{"compound": "BaPbSn2O6", "space_group": "P4/mmm", "method": "DFT (PBE)", "calculated band-gap energy [eV]": 0.70}
{"compound": "low cristobalite (silica)", "system": "+2% strain along the [001] axis, no transverse cell relaxation", "observed": "unstrained SiO2 (amorphous, fused silica): band gap = 9.0 eV (298 K)", "method": "HSE06@PBE", "calculated band-gap energy [eV]": 7.39}
{"compound": "β-Li2SO4", "space_group": "P21/c", "system": "-2.25% uniaxial strain along [010], other dimensions held", "method": "DFT (PBEsol)", "calculated band-gap energy [eV]": 6.22}
{"compound": "Ba₂SbVO₆", "space_group": "No. 38", "method": "HSE06 hybrid DFT", "calculated band-gap energy [eV]": 4.01}
{"compound": "sulvanite-type copper tantalum selenide", "observed": "band gap = 2.43 eV (powder, optical absorption)", "method": "GLLB-SC", "calculated band-gap energy [eV]": 2.65}
{"compound": "Sn₅S₂Se₃", "space_group": "No. 166", "method": "HSE06 hybrid DFT", "remark": "doubtful: the step to a band edge, which was taken from another method's bands, may not hold here", "calculated band-gap energy [eV]": 0.00}
{"compound": "intermetallic WAg", "space_group": "No. 51", "method": "DFT-LDA", "calculated band-gap energy [eV]": 0.00}
{"compound": "ScAlBi2", "space_group": "R3m", "method": "rSCAN", "calculated band-gap energy [eV]": 0.61}